cubic Laves phase Rh₂Y; r2SCAN+D4; lattice constant a 7.475 Å [experimental value: a = 7.459 Å (C15 Cu2Mg type)]
pyrite-type silicon diarsenide (Pa3̄); revPBE; calculated band gap 0.0 eV
pyrite-type nickel diselenide; optB88-vdW; lattice constant a 5.960 Å [experimental value: a = 5.963 Å (penroseite, pyrite type)]
hexagonal sodium antimonide; BLYP; energy of formation -0.5 eV per atom [experimental value: formation enthalpy -0.53 eV/atom (298 K, thermochemical tables)]
CuRbSe₃Zr (Cmcm); LAK; lattice constant a 3.974 Å; lattice constant b 15.344 Å; lattice constant c 10.349 Å [experimental value: a = 3.895 Å (single crystal, 293 K, single-crystal X-ray diffraction, on the paper's own axes)]
CdSiP2 (I-42d); BLYP; longitudinal speed of sound 5.60 km/s; transverse speed of sound 3.25 km/s; Debye temperature 376 K [experimental value: Debye temperature 282 K (chalcopyrite)]
bcc iron (Im3̄m); RPBE; net moment 2.2 μB per atom [experimental value: saturation moment per atom 2.2 μB (bulk)]
cementite (iron carbide); PBE; lattice constant a 5.021 Å; lattice constant b 6.726 Å; lattice constant c 4.479 Å [experimental value: a = 5.09 Å (oP16, on the paper's own axes)]
tantalum nickel sulfide (Cmcm); HSE06, corrected for spin-orbit coupling; energy of formation -1.1 eV per atom
Heusler InPd₂Zr; SCAN; energy of formation -0.8 eV per atom
CdI₆Tl₄ (P4/mnc); r2SCAN+rVV10; lattice constant a 9.102 Å; lattice constant c 9.706 Å [experimental value: a = 9.232, c = 9.601 Å (293 K, diffraction)]
gamma-titanium aluminide (P4/mmm); RPBE; volume 17 Å³ per atom
NaBrO3 (P213); rev-vdW-DF2; volume 15 Å³ per atom [experimental value: volume 15.09 Å³/atom (diffraction)]
demicheleite-(I) (bismuth sulfide iodide); vdW-DF-cx; volume 30 Å³ per atom [experimental value: volume 29.62 Å³/atom (diffraction)]
chalcopyrite silver indium telluride; PBE0; volume 34 Å³ per atom [experimental value: volume 33.02 Å³/atom (diffraction)]
B1 barium telluride, on the r2SCAN+rVV10 structure; HISS; calculated band gap 2.5 eV